First-principles data

PBEsol predicts that PrTeCl (space group P4/nmm) has a volume of 26.2 Å³ per atom.
PET-MAD-S 1.6+D3(BJ) (machine-learned potential) predicts that Ga5H9 (space group I4mm) has a volume of 17.2 Å³ per atom.
PBEsol predicts that La2YO2 (space group I4/mmm) has a volume of 28.0 Å³ per atom.
MACE-MPA-0 (machine-learned potential) predicts that Hg3S2Se (space group P63mc) (at 2 GPa) has a volume of 27.3 Å³ per atom.
Measurements on LiMgPdSn (F-43m) find a volume of 16.54 Å³/atom (diffraction). r2SCAN gives LiMgPdSn (space group F-43m) a volume of 16.8 Å³ per atom.
SOGGA11 gives AuCuO (space group Cmcm) a volume of 15.6 Å³ per atom.
r²SCAN-L gives Au3In2 (space group Fddd) a volume of 21.9 Å³ per atom.
PBEsol gives Eu3SnZnTe5 (space group R3m) a volume of 30.5 Å³ per atom.
r2SCAN predicts that Ir5Ni (space group Amm2) (at 4 GPa) has a volume of 13.7 Å³ per atom.
r²SCAN+D3(BJ) predicts that thiourea (CH4N2S) phase VI (space group Pnma) (at 1 GPa) has a volume of 9.7 Å³ per atom.
PET-OMat-S (machine-learned potential) predicts that Al5SiTe4 (space group I4/m) has a volume of 23.8 Å³ per atom.
PET-OMat-S (machine-learned potential) predicts that VMnIrRh (space group Pmmm) (+1.5% biaxial strain in the (001) plane) has a volume of 13.6 Å³ per atom.
r²SCAN+SOC gives Ba3HfZr2Sb6 (space group C2/m) a volume of 32.5 Å³ per atom.
When unstrained Ti2N (P42/mnm) is measured, the volume is 12.37 Å³/atom (diffraction). OFR2 gives epsilon-Ti2N (space group P42/mnm) (-1.5% uniaxial strain along [001]) a volume of 12.1 Å³ per atom.
Experimentally, C10H12N2 (P21/c) at ambient pressure has a volume of 9.28 Å³/atom (298 K, diffraction). PET-OMat-S+D3(BJ) (machine-learned potential) gives C10H12N2 (space group P21/c) (at 1 GPa) a volume of 8.4 Å³ per atom.
PBEsol gives Zn2LaAuTe4 (space group P2/m) (at 2 GPa) (remark: doubtful: the cell's symmetry or starting geometry may have kept it from a lower structure) a volume of 25.3 Å³ per atom.
PET-MAD-S 1.6 (machine-learned potential) gives In4AlP3SbAs (space group P1) a volume of 26.8 Å³ per atom.
PBEsol gives Mg3PdAu5Zn3 (space group Imm2) a volume of 15.9 Å³ per atom.
r2SCAN gives spinel zinc gallate (space group Fd-3m) (+1.5% biaxial strain in the (001) plane) a volume of 10.5 Å³ per atom.
MACE-MPA-0 (machine-learned potential) predicts that Ba2Ag4In3Ga (space group P-4m2) (-1% uniaxial strain along [110]) has a volume of 27.2 Å³ per atom.
optB88-vdW predicts that Rb2CdZnF6 (space group Fm-3m) has a volume of 15.9 Å³ per atom.
r2SCAN predicts that Ag2HgBr2I2 (space group P1) has a volume of 35.1 Å³ per atom.
Experiment gives Nb3MnO6 (Immm) a volume of 11.77 Å³/atom (298 K, diffraction). MACE-MPA-0 (machine-learned potential) gives Nb3MnO6 (space group P6322) a volume of 13.0 Å³ per atom.
GFN1-xTB (tight binding) predicts that ZrMo3S8 (space group Imm2) (+1% biaxial strain in the (010) plane) (remark: doubtful: it relaxed to a cell whose proportions differ from the given one's by over 8%) has a volume of 19.0 Å³ per atom.